TiNbGeSi3 (C2), -0.5% uniaxial strain along [100]
functional: DFT-PBEsol
density of states at the Fermi level: 0.259 states/eV per atom
energy relative to the unstrained cell: 0.397 meV/atom
uniaxial stress, positive in tension: -1.660 GPa

L12 FePd₃
functional: revPBE
density of states at the Fermi level: 0.652 states/eV per atom
mean Fermi velocity: 3.176 10⁵ m/s
spin polarisation near the Fermi level: -47.16 %
largest spin moment on one atom: 3.392 μB
experiment: ordered moment 2.73 μB (ordered AuCu3 type, for Fe)

TiWAl (P-6m2)
functional: DFT-r2SCAN
density of states at the Fermi level: 0.398 states/eV per atom
mean Fermi velocity: 5.317 10⁵ m/s

La₂MnAlO₆ (P4/mmm)
functional: DFT-PBE
density of states at the Fermi level: 0.272 states/eV per atom
spin polarisation near the Fermi level: -59.95 %
largest spin moment on one atom: 2.708 μB

GaAlNSb (Pmm2)
functional: DFT-PBE
density of states at the Fermi level: 0.333 states/eV per atom
mean Fermi velocity: 7.508 10⁵ m/s

CaZrC₄ (P-1), (001) plane strained biaxially by +2.4%
functional: DFT-PBEsol
density of states at the Fermi level: 0.261 states/eV per atom
energy relative to the unstrained cell: 5.757 meV/atom
mean in-plane stress, positive in tension: 3.072 GPa

PtNiSi (P6₃/mmc)
functional: rSCAN
density of states at the Fermi level: 0.489 states/eV per atom

CoNiGeSi (P2₁), (100) plane strained biaxially by -1%
functional: DFT-PBEsol
density of states at the Fermi level: 0.455 states/eV per atom
energy relative to the unstrained cell: 2.096 meV/atom
mean in-plane stress, positive in tension: -2.878 GPa

Ni2GeSi (P21/m), at 2 GPa
functional: RPBE
density of states at the Fermi level: 0.261 states/eV per atom

MoReTe₄ (P-6m2), P = 6 GPa
functional: rVV10
remark: doubtful: the k-mesh, or the interpolation on it, may be too coarse
density of states at the Fermi level: 0.661 states/eV per atom

Pd₃Zn₃Al₂ (Pmm2), P = 3 GPa
functional: DFT-PBE
density of states at the Fermi level: 0.291 states/eV per atom

δ-AuSn (P6₃/mmc)
functional: optB88-vdW
density of states at the Fermi level: 0.325 states/eV per atom
mean Fermi velocity: 11.79 10⁵ m/s

NbSeTe (R3m)
functional: PBE+D3(BJ)
density of states at the Fermi level: 0.921 states/eV per atom
mean Fermi velocity: 2.780 10⁵ m/s

CdAuP₃ (C2/m), (010) plane strained biaxially by -3%
functional: PBE+D3(BJ)
density of states at the Fermi level: 0.226 states/eV per atom

hcp Ni
functional: DFT (LDA)
remark: doubtful
density of states at the Fermi level: 2.027 states/eV per atom

ordered FeGe₀.₂₅Si₀.₇₅ (R3), (0001) plane strained biaxially by +2%
functional: DFT-PBE
density of states at the Fermi level: 0.852 states/eV per atom
spin polarisation near the Fermi level: -65.57 %
largest spin moment on one atom: 1.099 μB
energy relative to the unstrained cell: 10.04 meV/atom
mean in-plane stress, positive in tension: 6.988 GPa

NiZnSn2 (P-3m1), -2% biaxial strain in the (0001) plane
functional: DFT-PBEsol
density of states at the Fermi level: 0.380 states/eV per atom
mean Fermi velocity: 9.019 10⁵ m/s
mean in-plane stress, positive in tension: -3.756 GPa

Ti3Hg (Pm-3m)
functional: WC
density of states at the Fermi level: 1.145 states/eV per atom

ordered TiTa₀.₅Nb₀.₅SiGe (Pmm2), (010) plane strained biaxially by +2%
functional: DFT-PBE
density of states at the Fermi level: 0.492 states/eV per atom
energy relative to the unstrained cell: 12.72 meV/atom
mean in-plane stress, positive in tension: 6.260 GPa

Sr₂TaTiO₆ (Fm-3m)
functional: DFT-r2SCAN
density of states at the Fermi level: 0.213 states/eV per atom

CoTe₂ (P6₃/mmc)
functional: DFT (LDA)
density of states at the Fermi level: 0.720 states/eV per atom

ZrVC₂ (P4/mmm), (001) plane strained biaxially by +3%
functional: DFT-r2SCAN
density of states at the Fermi level: 0.485 states/eV per atom
mean Fermi velocity: 4.100 10⁵ m/s
energy relative to the unstrained cell: 31.91 meV/atom
mean in-plane stress, positive in tension: 14.56 GPa

CsAu₄Se₃ (P4/mmm)
functional: DFT (LDA)
density of states at the Fermi level: 0.376 states/eV per atom

TaNbC2 (P-6m2)
functional: DFT (LDA)
density of states at the Fermi level: 0.795 states/eV per atom
mean Fermi velocity: 3.754 10⁵ m/s